When GeSi8C9 (I-4m2) is calculated with HSE06 hybrid DFT, the energy of formation is -0.2 eV/atom.
We ran r2SCAN+rVV10 on MgAl38SiSb40 (P-42m) and found that its energy of formation is -0.2 eV/atom.
When CdGa4Sb4Se (R3m) is calculated with HSE06+D3, the energy of formation is -0.3 eV/atom.
We ran r2SCAN+rVV10 on HgGa2SiSb4 (I-42m) and found that its energy of formation is 0.0 eV/atom.
We ran r2SCAN+rVV10 on InGe2P (Cm) and found that its energy of formation is -0.1 eV/atom.
When Ti4NbN4 (P3m1) is calculated with r2SCAN meta-GGA, the energy of formation is -1.7 eV/atom.
We ran HSE06+D3 on W8Mo3Te6S16 (P321) and found that its energy of formation is -0.7 eV/atom.
We ran r2SCAN meta-GGA on NaSbO3 (Cmcm) and found that its energy of formation is -1.7 eV/atom.
When Ti3Pd2InO (Fd-3m) is calculated with GGA-PBEsol, the energy of formation is -1.1 eV/atom.
When Ag4CuI5 (P-1) is calculated with r2SCAN+rVV10, the energy of formation is -0.2 eV/atom.
When La3Mg2N4 (R-3m) is calculated with r2SCAN+rVV10, the energy of formation is -1.3 eV/atom.
We ran r2SCAN meta-GGA on TiP-type HfAs (P63/mmc) and found that its energy of formation is -1.2 eV/atom.
When Cs6Sn2O7 (P21/c) is calculated with r2SCAN meta-GGA, the energy of formation is -1.7 eV/atom.
When Bi8SiF6 (I4mm) is calculated with r2SCAN meta-GGA, the energy of formation is -1.5 eV/atom.
We ran r2SCAN meta-GGA on SrHg3B4O10 (P1) and found that its energy of formation is -1.9 eV/atom.
When K2Ge2TaNbO10 (Pna21) is calculated with r2SCAN meta-GGA, the energy of formation is -2.5 eV/atom.
When BaMgPdPtO6 (P-31m) is calculated with r2SCAN meta-GGA, the energy of formation is -1.6 eV/atom.
When Fe8Co3Au (P4/mmm) is calculated with r2SCAN meta-GGA, the energy of formation is -0.1 eV/atom.
We ran r2SCAN meta-GGA on Ga2Al3SeI9 (R-3) and found that its energy of formation is -0.7 eV/atom.
We ran r2SCAN meta-GGA on LiNdO2 (P21/c) and found that its energy of formation is -3.0 eV/atom.
We ran r2SCAN+rVV10 on KAuH3 (I4/mmm) and found that its energy of formation is -0.2 eV/atom.
When Zn3GaAl4 (P3m1) is calculated with r2SCAN meta-GGA, the energy of formation is 0.0 eV/atom.
When Ti2V3C5 (R-3m) is calculated with r2SCAN meta-GGA, the energy of formation is -0.7 eV/atom.
We ran r2SCAN meta-GGA on Na2BiInSe4 (P2/c) and found that its energy of formation is -0.9 eV/atom.
When delafossite CuAlO2 (R-3m) is calculated with HSE06 hybrid DFT, the energy of formation is -2.2 eV/atom.
When La2O2S (Amm2) is calculated with r2SCAN meta-GGA, the energy of formation is -3.4 eV/atom. When La2O2S (P-3m1) is measured, the formation enthalpy is -1724 kJ/mol (powder, average of compiled experimental values).
We ran r2SCAN meta-GGA on Be2GeO4 (I-42d) and found that its energy of formation is -2.4 eV/atom.
We ran r2SCAN+rVV10 on 4H-GaSe and found that its energy of formation is -0.7 eV/atom. Experiment gives GaSe (phase not stated) a formation enthalpy of -146.4 kJ/mol, or -0.7587 eV/atom (298 K).
We ran r2SCAN+U on Cr2Ti2O7 (P-1) and found that its energy of formation is -2.8 eV/atom.
We ran GGA-PBEsol on Ba2TiO4 (Fmm2) and found that its energy of formation is -3.1 eV/atom. Measurements on Ba2TiO4 (P21/c) find a formation enthalpy of -3.3211 eV/atom (298 K).
When BiSeCl (Pnma) is calculated with r2SCAN+rVV10, the energy of formation is -0.8 eV/atom.
We ran r2SCAN+rVV10 on CdBe3Se4 (Pmn21) and found that its energy of formation is -0.9 eV/atom.